Relaxed structures from a DFT study of Zr on Ga's site in GaP (F-43m)

They can include metastable forms and reference structures, such as a clean host or a free molecule. Learned potentials proposed many of the starting structures, and made any amorphous part.

A periodic cell (Ga26P27Zr, charge -2, atomic moments summing to 1.5 μB), relaxed in r2SCAN with forces of up to 0.15 eV/Å left:
54
Lattice="-8.178 0 8.178 0 8.178 8.178 -8.178 8.178 0" pbc="T T T"
Ga -2.764 2.771 0.018
P -4.088 4.093 4.089
P -6.817 6.812 4.08
P -9.532 9.54 4.09
Ga -8.157 2.769 5.415
Ga -2.735 8.12 5.44
Ga -5.457 5.459 5.463
Ga -8.171 8.176 5.451
Ga -10.904 10.899 5.455
P -6.796 4.078 6.828
P -9.539 6.802 6.817
P -4.08 6.789 6.835
P -12.269 9.537 6.824
P -6.799 9.541 6.815
P -9.535 12.258 6.818
Ga -8.17 5.442 8.186
Ga -10.905 8.176 8.184
Ga -5.439 8.174 8.185
Ga -13.625 10.882 8.231
Ga -8.17 10.906 8.186
Ga -10.876 13.617 8.224
P -12.277 6.814 9.538
P -12.258 12.252 9.547
P -6.81 12.275 9.547
P -9.528 4.077 9.559
P -6.796 6.8 9.56
P -14.958 9.536 9.577
P -9.54 9.541 9.557
P -4.072 9.535 9.553
P -9.535 14.971 9.551
Ga -10.895 5.459 10.897
Ga -13.63 8.196 10.906
Ga -8.17 8.174 10.917
Ga -16.303 10.881 10.91
Ga -10.904 10.901 10.94
Ga -5.451 10.893 10.904
Ga -13.607 13.606 10.927
Ga -8.2 13.641 10.89
Ga -10.871 16.316 10.901
P -9.52 6.788 12.273
P -12.261 9.515 12.27
P -6.802 9.536 12.282
P -14.984 12.249 12.274
P -9.529 12.284 12.26
P -12.261 15.013 12.273
Ga -13.593 10.9 13.629
Ga -10.907 13.614 13.628
Ga -16.308 13.617 13.654
Ga -13.636 16.314 13.662
P -9.768 9.762 14.763
P -12.276 12.286 15.007
P -14.988 14.972 14.999
Zr -8.33 8.336 16.205
Ga -13.648 13.642 16.334
